First-principles data

r2SCAN meta-GGA predicts that LiAmSe2 (space group R-3m) has an americium site moment of 6.02 Bohr magnetons and a selenium site moment of -0.15 Bohr magnetons.
r2SCAN+U predicts that monoclinic Na₂SrUBr₈ (space group P2/m) has a uranium site moment of 1.96 Bohr magnetons.
r2SCAN meta-GGA gives tetragonal UAsSe (space group P4/nmm) a uranium site moment of 2.42 Bohr magnetons, an arsenic site moment of -0.04 Bohr magnetons and a selenium site moment of -0.05 Bohr magnetons. Measurements on it find an ordered moment of 1.5 μB (ZrSiS type, for U).
r2SCAN meta-GGA predicts that tetragonal Ti₃TaFe₂ (space group P4/mmm) has an iron site moment of 1.12 Bohr magnetons.
r2SCAN meta-GGA gives monoclinic Li₂MnPtO₆ (space group C2) a manganese site moment of 2.34 Bohr magnetons and a platinum site moment of -0.47 Bohr magnetons.
r2SCAN meta-GGA gives tetragonal Zr₆CoZn (space group I4/mmm) a cobalt site moment of 1.65 Bohr magnetons.
r2SCAN meta-GGA gives tetragonal FeNi₁₄Si (space group P4/mmm) an iron site moment of 3.12 Bohr magnetons.
r2SCAN+rVV10 gives cubic Eu₃InO (space group Pm-3m) a europium site moment of 6.66 Bohr magnetons and an oxygen site moment of -0.10 Bohr magnetons.
r2SCAN+rVV10 predicts that rhombohedral CsNpI₆ (space group R-3m) has a neptunium site moment of 3.04 Bohr magnetons and an iodine site moment of -0.12 Bohr magnetons.
r2SCAN meta-GGA predicts that orthorhombic NpPuS₃ (space group Pnma) has a neptunium site moment of 3.59 Bohr magnetons and a plutonium site moment of 4.78 Bohr magnetons.
r2SCAN+rVV10 gives SrEuAsBr (space group R3m) a europium site moment of 6.85 Bohr magnetons and an arsenic site moment of -0.06 Bohr magnetons.
r2SCAN meta-GGA gives monoclinic Ba₂Sr₃Ga₂ (space group C2/m) a gallium site moment of 0.11 Bohr magnetons.
r2SCAN meta-GGA gives tetragonal UPdAs₂ (space group P4/nmm) a uranium site moment of 1.92 Bohr magnetons and a palladium site moment of -0.26 Bohr magnetons. When it is measured, the ordered moment is 1.69 μB (for U, at 8.7 K, by neutron diffraction).
r2SCAN meta-GGA predicts that monoclinic EuThSi₂O₇ (space group C2) has a europium site moment of 6.71 Bohr magnetons.
r2SCAN meta-GGA gives orthorhombic LaZrCo₁₀ (space group Pmmm) a lanthanum site moment of -0.26 Bohr magnetons and a zirconium site moment of -0.47 Bohr magnetons.
r2SCAN meta-GGA gives ZrTaRu2 (space group Fm-3m) a ruthenium site moment of 0.22 Bohr magnetons.